Simulation summary

hexagonal CuGeLa (space group #194) was studied in DFT (PBEsol), where its volume per atom equals 21.2 Å3/atom.
hexagonal GePt$_2$ (space group #194) (at p = 3 GPa) was studied in DFT (PBEsol), where its volume per atom equals 15.0 Å3/atom.
TiWAl (space group P-6m2) (at 2.5 GPa) was studied in PET-OMat-S (machine-learned potential), where its volume per atom equals 15.8 Å3/atom.
Within MACE-MPA-0+D3(BJ) (machine-learned potential), trigonal PbSSeZn (space group #156) (under uniaxial strain of -1.5% in the [1$\bar{1}$00] direction) is found to have a volume per atom of 25.1 Å3/atom.
rhombohedral C$_4$NbZr$_3$ (space group #166) (under uniaxial strain of +2.4% in the [1$\bar{1}$00] direction) was studied in SevenNet-0 (machine-learned potential), where its volume per atom equals 12.8 Å3/atom.
In experiments on O2Sn (P42/mnm), the volume is 11.92 Å³/atom (diffraction). anatase-type O$_2$Sn (space group #141) was studied in rigid-ion Morse (force field), where its volume per atom equals 13.2 Å3/atom.
Within PET-MAD-S 1.6 (machine-learned potential), Be2CuH6 (space group C222) is found to have a volume per atom of 8.1 Å3/atom.
Within MACE-MPA-0 (machine-learned potential), rhombohedral NiPt (space group #166) (under uniaxial strain of +1.2% in the [0001] direction) is found to have a volume per atom of 13.7 Å3/atom.
BaAlSiH (space group P3m1) (-1% biaxial strain in the (0001) plane) was studied in revPBE, where its volume per atom equals 21.5 Å3/atom.
Measurements on KI (Fm-3m) find a volume of 43.78 Å³/atom (diffraction). KI (space group Fm-3m) was studied in PBE+D3(BJ), where its volume per atom equals 42.9 Å3/atom.
trigonal LaO$_3$Y (space group #156) was studied in MACE-MPA-0 (machine-learned potential), where its volume per atom equals 15.3 Å3/atom.
TiPtSi (space group Pnma) was studied in PET-MAD-S 1.6 (machine-learned potential), where its volume per atom equals 14.8 Å3/atom.
Within DFT (PBE), MgMnOS (space group Cm) is found to have a volume per atom of 14.0 Å3/atom.
monoclinic Ge$_2$Si$_2$Ti$_3$Zr (space group #6) was studied in DFT (PBE), where its volume per atom equals 16.4 Å3/atom.
ZrTaSiGe (space group Pmm2) was studied in DFT (PBE), where its volume per atom equals 17.7 Å3/atom.
cubic Ga$_3$N$_4$Y (space group #221) was studied in DFT (PBE), where its volume per atom equals 11.5 Å3/atom.
In experiments on unstrained Ta (Im-3m), the volume is 18.01 Å³/atom (diffraction). cubic Ta (space group #229) (under uniaxial strain of +1.6% in the [110] direction) was studied in SevenNet-l3i5 (machine-learned potential), where its volume per atom equals 18.4 Å3/atom.
Within PET-MAD-S 1.6 (machine-learned potential), monoclinic Pb$_2$SeTe (space group #6) (under biaxial strain of -1.5% in the (010) plane) is found to have a volume per atom of 31.9 Å3/atom.
Experimentally, AlLaO3 (Pm-3m) has a volume of 11.11 Å³/atom (diffraction). cubic AlLaO$_3$ (space group #221) was studied in r2SCAN+rVV10, where its volume per atom equals 10.8 Å3/atom.
Within DFT-LDA, orthorhombic CO$_5$Sb$_2$ (space group #44) (at p = 4.5 GPa) is found to have a volume per atom of 12.0 Å3/atom.
hexagonal AlBe$_2$Hf$_2$Sb (space group #187) was studied in DFT-LDA, where its volume per atom equals 15.6 Å3/atom.
Within PET-OMat-S (machine-learned potential), cubic GeTa (space group #216) is found to have a volume per atom of 24.9 Å3/atom.
As measured, CoSe (P63/mmc) has a volume of 15.12 Å³/atom (diffraction). hexagonal CoSe (space group #194) was studied in MACE-MPA-0 (machine-learned potential), where its volume per atom equals 15.0 Å3/atom.
In experiments on unstrained TiO2 (P42/mnm), the volume is 10.39 Å³/atom (diffraction). TiO2 (space group Pnma) (+3% biaxial strain in the (001) plane) was studied in PET-OMat-S (machine-learned potential), where its volume per atom equals 17.3 Å3/atom.